Q: What does optB88-vdW give for PtMoTe4 (P2/m)?
A: The volume is 27.5 Å³ per atom.

Q: What does PET-MAD-S 1.6+D3(BJ) (machine-learned potential) give for BiSb3Se2Te4 (R3m) (+2% biaxial strain in the (0001) plane)?
A: The volume is 31.8 Å³ per atom.

Task: estimate the WC result for NaLiS2 (P63/mmc) (-3% equibiaxial strain in (0001)).
Answer: volume 18.6 Å³ per atom

Task: estimate the rev-vdW-DF2 result for CdH2O2 (P-3m1) (+4.5% [11-20] uniaxial strain).
Answer: volume 10.2 Å³ per atom
Measurements on unstrained CdH2O2 (Cm) find a volume of 9.85 Å³/atom (diffraction).

Task: estimate the PET-MAD-S 1.6 (machine-learned potential) result for 2H-TaSe2 (remark: doubtful: it includes the strain energy of another functional's geometry).
Answer: energy relative to the R3m structure 0.96 meV/atom

Q: What does r²SCAN give for Sn2ZrGeS4Se4 (C2)?
A: The computed band gap is 1.72 eV.

Q: What does GGA-PBEsol give for RuVO4 (Cmmm) (+3% biaxial strain in the (001) plane)?
A: The density of states within about 0.2 eV of the Fermi level is 0.513 states/eV per atom, the energy relative to the unstrained cell is 25.70 meV/atom and the mean in-plane stress, positive in tension is 13.88 GPa.

Q: What does PBE+D3(BJ) give for SbSI (P21/m) (-1.5% uniaxial strain along [100])?
A: The uniaxial stress, positive in tension is -0.479 GPa.

Q: What does r2SCAN+rVV10 give for ScBN2 (Pmm2)?
A: The volume is 10.3 Å³ per atom.

Q: What does GGA-PBE give for Hf3Zr3Ti2O16 (C2)?
A: The volume is 11.2 Å³ per atom.

Q: What does AM05 give for NbWCo6 (P-6m2) (biaxially strained by +2.4% in the (0001) plane, cell otherwise fixed)?
A: The density of states within about 0.2 eV of the Fermi level is 0.984 states/eV per atom.

Task: estimate the GGA-PBE result for B2 CoFe (Pm-3m) (+2% biaxial strain in the (001) plane).
Answer: net moment 2.26 μB per atom
Experiment gives unstrained CoFe (CsCl type (B2), Pm-3m) a saturation moment per atom of 2.35 μB (atomically ordered).

Q: What does GGA-PBEsol give for WMoO6 (P21) (-3% biaxial strain in the (001) plane) (remark: doubtful)?
A: The hole mass (harmonic mean over directions) is 1.629 m_e.

Task: estimate the GGA-PBEsol result for InP (remark: doubtful).
Answer: static permittivity 15.1
In experiments on InP (F-43m), the static permittivity is 12.4 (300 K).

Q: What does GGA-PBE give for ilmenite-type LiNbO3?
A: The volume is 11.5 Å³ per atom.
Experiment gives LiNbO3 (R-3) a volume of 11.26 Å³/atom (diffraction).

Q: What does RPBE give for AlAs (+6.75% [110]/[001] shear strain)?
A: The energy relative to the unstrained cell is 17.14 meV/atom and the shear stress is 3.369 GPa.

Task: estimate the r²SCAN result for Mn2BiCl (P3m1) (at 1.5 gigapascals).
Answer: largest spin moment on one atom 4.232 μB

Q: What does GGA-PBEsol give for HfNb2VO8 (Cmmm)?
A: The longest distance from O to its first shell of neighbours is 2.069 Å.

Task: estimate the GGA-PBEsol result for Cu4PAs (P4mm).
Answer: volume 13.1 Å³ per atom

Q: What does PET-MAD-S 1.6 (machine-learned potential) give for Hf6CN5 (P-3m1)?
A: The shear modulus (Hill average) is 140.5 GPa, the Young's modulus (Hill average) is 349.0 GPa, the elastic constant C11 is 403.9 GPa, the elastic constant C12 is 119.0 GPa, the elastic constant C13 is 155.9 GPa and the elastic constant C33 is 361.5 GPa.

Task: estimate the r²SCAN result for KAg3Se2 (C2/m) (+3% equibiaxial strain in (010)).
Answer: energy relative to the unstrained cell 6.814 meV/atom and mean in-plane stress, positive in tension 1.475 GPa

Task: estimate the GGA-PBEsol result for LuPdGe (P63mc).
Answer: computed band gap 0.00 eV

Q: What does GGA-PBEsol give for ZrGeSi (F222)?
A: The volume is 16.9 Å³ per atom.

Q: What does HSE give for ZnSiN2 (R3m) (at 15 gigapascals)?
A: The computed smallest direct gap is 2.424 eV.